Computed values

When Sr₆AsPSb₂ (Pmm2, No. 25) is calculated with r2SCAN, the volume per atom is 35.1 Å³/atom.
Experimentally, Rb2O (Fm-3m) has a volume of 25.52 Å³/atom (diffraction). When rubidium oxide (R3̄m, No. 166) is calculated with PBEsol, the volume per atom is 31.6 Å³/atom.
When TlCrO2Cl2 (Pmm2) is calculated with rVV10, the volume per atom is 18.6 Å³/atom.
We ran PET-MAD-S 1.6 (machine-learned potential) on TiTaMo3 (Fmm2) and found that its volume per atom is 16.2 Å³/atom.
We ran rVV10 on IrIBr₂ (C2, No. 5) and found that its volume per atom is 29.5 Å³/atom.
We ran r²SCAN+D3(BJ)-ATM on HgTl₂SnI₄ (C2/m, No. 12) and found that its volume per atom is 38.6 Å³/atom.
We ran LDA+U on Y₂Ni₂O₅ (P4₂/m, No. 84) and found that its volume per atom is 10.7 Å³/atom.
When ZrIBr2 (Cmcm) is calculated with r²SCAN+D3(BJ), the volume per atom is 33.7 Å³/atom.